Sc substituting for Zr in Hf2ZrRhAu2Al3 (space group Amm2) (1 in 4) was studied in PBEsol, where its density of states within about 0.4 eV of the Fermi level equals 0.569 states/eV per atom.
Within HSE06, a neutral As vacancy (site 4 of 7) in In4GaAl2As7 (space group Cm) (42-atom cell) is found to have a computed gap between filled and empty levels of 0.000 eV.
A V(Ga)× center (site 2 of 2) in InGaSe2 (space group P3m1) (32-atom host supercell, chemical potentials taken from the elemental phases) was studied in rev-vdW-DF2, where its formation energy equals 2.22 eV.
Ga2AlAsSb2 (space group P1) was studied in PBEsol, where its volume equals 26.7 Å³ per atom.
A P(S) center (5-fold site) in Mn2SnS4 (space group Cmmm) (site fraction 1/16) was studied in HSE06 (remark: doubtful: it includes the strain energy of another functional's geometry), where its substitution energy equals 2.76 eV.
The (10-11) surface of RhCo4 (space group R-3m) (6.6 Å film) was studied in optB88-vdW, where its work function equals 4.40 eV.
Within LDA, a Se(Ga)× center in ZrGaSe (space group P4/nmm) (24-atom host supercell, chemical potentials taken from the elemental phases) (remark: doubtful: it includes the strain energy of another functional's geometry) is found to have a formation energy of -1.38 eV.
A V(O)× center (site 2 of 2) in Mg2ScSbO6 (space group R3) (supercell size: 40 atoms) was studied in r2SCAN+rVV10, where its computed widest gap near the Fermi level equals 2.514 eV and its computed gap between filled and empty levels equals 2.514 eV.
A Cd(Zn) center (site 2 of 2) in MgZn3O4 (space group Cmmm) (site fraction 1/12) was studied in HSE06 (remark: doubtful: it includes the strain energy of another functional's geometry), where its substitution energy equals 1.43 eV.
Fe4CoPdNi2 (space group I4mm) was studied in r²SCAN, where its lowest optical phonon at the zone centre (negative if imaginary) equals 108.9 cm⁻¹.
V5W2Cr (space group I4/mmm) was studied in PBEsol, where its lowest optical phonon at the zone centre (negative if imaginary) equals 140.3 cm⁻¹.
an In6HgTe4(110) slab (space group P-1) (thickness t = 12.1 Å) was studied in HSE06, where its computed band gap equals 0.00 eV.
Within PBEsol, a Ba2Se3(001) slab (space group P-1) (thickness t = 13.0 Å) is found to have an electron affinity of 2.43 eV.
Within PBEsol, an O(N) center (next to 6 Mo) in Ti2Mo6CN3 (space group C2) (site fraction 1/9) is found to have a substitution energy of -0.67 eV.
Within mTASK, RuAl2 (space group I4/mmm) (remark: doubtful: the gap is so narrow that the bands may be crossed or inverted) is found to have a computed band gap of 0.10 eV. As measured, RuAl2 (Fddd) has a band gap of 0.3 eV (polycrystal, 95% dense, Arrhenius fit of resistivity above 500 K).
an In3AlO6(11-20) slab (space group P-6m2) (thickness t = 6.8 Å) was studied in HSE06, where its ionization energy equals 6.90 eV.
Li substituting for Ti (site 2 of 2) in gamma-Ti3O5 (space group C2/c) (1 in 12) was studied in PBEsol, where its substitution energy equals 0.20 eV.
The (001) surface of K2SbBr5 (space group C2) (15.7 Å film) was studied in LDA, where its computed smallest direct gap equals 1.509 eV.
Within r²SCAN, BaCuSi (space group P4/nmm) is found to have a lattice constant a of 4.186 Å, a lattice constant c of 9.816 Å, a density of 4.420 g/cm³, a mean distance to the nearest neighbour of 2.705 Å and a shortest distance between two atoms of 2.383 Å.
Within HSE06, a Co(Cr) center in ScMoCr4 (space group F-43m) (25% Co substitution) is found to have a density of states within about 0.4 eV of the Fermi level of 0.798 states/eV per atom.
KLiTe (space group P4/nmm) was studied in r²SCAN, where its shear modulus (Hill average) equals 12.81 GPa, its Young's modulus (Hill average) equals 31.94 GPa, its elastic constant C11 equals 42.50 GPa, its elastic constant C12 equals 8.25 GPa, its elastic constant C13 equals 14.03 GPa and its elastic constant C33 equals 31.97 GPa.
Within MS-PBEl, BaAg2Sn2 (space group Fmmm) is found to have a density of states within about 0.4 eV of the Fermi level of 0.387 states/eV per atom.
Pd2CuAgBr12 (space group C2/m) was studied in PBEsol+DMFT, where its largest lasting moment of a d shell in the paramagnet equals 0.020 μB, its largest instantaneous moment of a d shell equals 0.996 μB and its mass enhancement of the quasiparticles equals 1.002.
Within HSE06, AuAlS2 (space group R-3m) is found to have a computed widest gap near the Fermi level of 2.485 eV and a computed gap between filled and empty levels of 2.485 eV.
Within optB88-vdW, a Ru2Rh3Pt4(100) slab (space group C2/m) (thickness t = 10.9 Å) is found to have a density of states within about 0.2 eV of the Fermi level of 1.507 states/eV per atom.
Within HSE06, a CaAu2AgAl2(11-20) slab (space group P-3m1) (thickness t = 11.1 Å) is found to have a computed band gap of 0.00 eV.
Within mBEEF, LiTi3O6 (space group R3) is found to have a density of states within about 0.4 eV of the Fermi level of 0.361 states/eV per atom, a spin polarisation near the Fermi level of 48.67 % and a largest spin moment on one atom of 0.417 μB.
CaGe3S4 (space group Pm) was studied in HSE12s, where its computed widest gap near the Fermi level equals 1.015 eV and its computed gap between filled and empty levels equals 1.015 eV.
Within HSE06, a Ti(Pt)× center (site 3 of 3) in Ti4CoPt3Si4 (space group Pm) (24-atom host supercell, chemical potentials taken from the elemental phases) (remark: doubtful: it includes the strain energy of another functional's geometry) is found to have a formation energy of 1.58 eV.
Nb3WMo4 (space group P4/mmm) was studied in r²SCAN, where its density of states within about 0.4 eV of the Fermi level equals 0.554 states/eV per atom.
Cr3Ga4 (space group C2/m) was studied in PBEsol, where its density of states within about 0.4 eV of the Fermi level equals 0.713 states/eV per atom.
Within MACE-MPA-0 (machine-learned potential), Ti2TaC2N (space group P-3m1) is found to have a shear modulus (Hill average) of 190.2 GPa, a Young's modulus (Hill average) of 472.5 GPa, an elastic constant C11 of 578.7 GPa, an elastic constant C12 of 185.3 GPa, an elastic constant C13 of 177.5 GPa and an elastic constant C33 of 511.9 GPa.